In the lab, BaS (Fm-3m) shows a formation enthalpy of -111.2 kcal/mol (291 K). When rock-salt BaS is calculated with PBEsol, the formation energy per atom is -2.2 eV per atom. When NaTlI<sub>2</sub> (P4/mmm) is calculated with HSE06@PBE, the computed E<sub>gap</sub> is 2.8 eV. When Mg2AsI (R3m) (-3% biaxial strain in the (0001) plane) is calculated with LDA, the computed E<sub>g</sub> (direct) is 0.776 eV. When InGa2AlP4 (R3m) is calculated with PET-MAD-S 1.6 (machine-learned potential), the average volume per atom is 22 Å3/atom. When SnGeO<sub>4</sub> (Cmmm) (+0.5% axial strain in the [100] direction) is calculated with PBE, the a is 6.560 Å, the b lattice parameter is 6.650 Å, the c is 3.080 Å, the D<sub>calc</sub> is 6.313 g cm⁻³, the average nearest-neighbor distance ⟨d<sub>NN</sub>⟩ is 1.956 Å and the shortest Ge nearest-neighbour distance is 1.919 Å. We ran PBEsol on B2 TiRu (Pm-3m) and found that its bulk elastic modulus is 235 GPa. We ran r²SCAN on InAl<sub>2</sub>As<sub>2</sub>Sb (Imm2) (-1% axial strain in the [001] direction) and found that its reciprocal of the direction-averaged inverse hole effective mass is 0.181 m₀, its E(ε) − E(0) is 0.500 meV per atom and its uniaxial tensile stress (negative in compression) is -0.590 GPa. We ran PBEsol on TiNb (I4<sub>1</sub>/amd) and found that its density of states within about 0.4 eV of the Fermi energy is 1.612 states/eV per atom and its ΔE vs. Cmmm order is -0.146 meV per atom. When LiScTa (P6<sub>3</sub>/mmc) is calculated with r²SCAN, the formation energy per atom is 0.4 eV per atom. When Mn<sub>2</sub>AuPdNi<sub>4</sub> (Pmmm) is calculated with PBEsol, the density of states within about 0.2 eV of the Fermi energy is 0.864 states/eV per atom, the degree of spin polarisation around E<sub>F</sub> is -20.40 % and the maximum local spin moment is 3.489 Bohr magnetons. Experimentally, SnTe (Fm-3m) at ambient pressure has a volume of 31.45 Å³/atom (diffraction). When beta-SnTe (under an applied pressure of 1.5 GPa) is calculated with SevenNet-l3i5 (machine-learned potential), the average volume per atom is 32 Å3/atom. We ran PET-OMat-S (machine-learned potential) on CsGeClI<sub>2</sub> (Pmmm) (remark: without LO-TO splitting) and found that its top zone-centre optical mode is 131 cm⁻¹. We ran LDA on TiGe<sub>3</sub>O<sub>8</sub> (C2/m) and found that its computed E<sub>g</sub> (direct) is 1.786 eV. In experiments on unstrained Si3N4 (P31c), the optical gap is 5.6 eV (powder, diffuse reflectance edge). We ran HSE06@PBE on α-Si<sub>3</sub>N<sub>4</sub> (P31c) ((10-10) plane strained biaxially by +1.6%) and found that its computed E<sub>g</sub> (direct) is 6.188 eV. When unstrained CaTiO3 (orthorhombic perovskite, Pnma) is measured, the smallest direct gap is 3.5 eV (Gamma-Gamma, approximate). When CaTiO<sub>3</sub> (Pm-3m) (cell parameters taken from CaZrO<sub>3</sub>) is calculated with GW (G₀W₀@LDA), the computed E<sub>g</sub> (direct) is 3.322 eV. When GeSiO<sub>4</sub> (P2<sub>1</sub>) is calculated with PBEsol, the average volume per atom is 16 Å3/atom.